DFT results

| Crystal | Space group | Method | V/N [Å³ per atom] | experiment |
|---|---|---|---|---|
| orthorhombic perovskite LaInO$_{3}$ | - | RPBE | 14.9 | volume = 13.97 Å³/atom (295 K, diffraction) |
| Cs$_{2}$Hg$_{6}$S$_{7}$ | P4$_{2}$nm | DFT (LDA) | 25.8 | volume = 27.62 Å³/atom (215 K, diffraction) |
| K$_{2}$WO$_{4}$ | C2/m | SCAN | 17.9 | volume = 18.36 Å³/atom (diffraction) |
| CsBi4Te6 | C2/m | LAK | 41.3 | volume = 36.49 Å³/atom (293 K, diffraction) |